Simulation summary

Cu1 Rh2 Ti3 [No. 123] by DFT-r2SCAN -> enthalpy of formation -0.6 eV/atom
Cs1 Ge1 I1 O6 [No. 149] by mBEEF -> cell volume per atom 17 A^3/atom
GaAl2B2N5 [Cm], +3.6% shear strain between [001] and [010] by DFT-HSE06 -> calculated VBM–CBM gap 4.3 eV
Ag1 Al2 Na1 S4 [No. 82], biaxial ε$_{∥}$ = +2%, (001) plane by DFT (LDA) -> calculated E$_{g}$ (direct) 2.311 eV
In3NbO4 [Imm2] by BLYP -> calculated E$_{g}$ (direct) 1.917 eV
Ge2O [P-3m1] by SevenNet-l3i5 (machine-learned potential) (remark: doubtful: it relaxed to a cell whose proportions differ from the given one's by over 8%) -> min. optical phonon freq. at Γ (imag. as negative) -297.9 cm^-1
In1 Sc2 Se1 [No. 160] by DFT (LDA) -> cell volume per atom 21 A^3/atom
orthorhombic NiGe [Pnma], -0.8% biaxial strain in the (010) plane by AM05 -> cell volume per atom 13 A^3/atom [measured: unstrained NiGe (Pnma): volume 13.40 Å³/atom (diffraction)]
Rh1 Ta1 Zr2 [No. 65] by HSEsol -> N(E) within ~0.4 eV of E$_{F}$ 0.634 states/eV per atom
Ga1 Ni4 Y1 [No. 65] by DFT-PBEsol -> bulk elastic modulus 158 GPa
As1 Cd1 Cl1 O2 [No. 11] by r²SCAN+D4 -> min. optical phonon freq. at Γ (imag. as negative) -214.7 cm^-1, average high-frequency dielectric constant 4.112, polarization-averaged long-wavelength refractive index 2.028
N4 Ti3 [No. 12] by DFT-r2SCAN -> effective mass of electrons 0.64 m0
Al1 Ga1 In1 Sb3 [No. 20] by DFT-PBEsol (remark: without LO-TO splitting) -> highest-frequency Γ mode without LO–TO splitting 313 cm^-1
gray tin (Sn) by DFT-r2SCAN (remark: without LO-TO splitting) -> highest-frequency Γ mode without LO–TO splitting 189 cm^-1 [measured: Sn (alpha (diamond cubic), Fd-3m): highest zone-centre phonon 196.7 cm⁻¹ (film, 300 K, Raman mapping)]
Ge3 Y1 [No. 63], ε_[010] = -2%, uniaxial by CHGNet 0.3.0 (machine-learned potential) (remark: without LO-TO splitting) -> highest-frequency Γ mode without LO–TO splitting 181 cm^-1
TiHf2B6 [P6/mmm] by PBEsol+DMFT -> largest local d moment surviving at long times in the paramagnet 0.025 μ_B, maximum short-time (τ = 0) d-shell moment 1.544 μ_B, quasiparticle mass enhancement factor m*/m$_{b}$ 1.046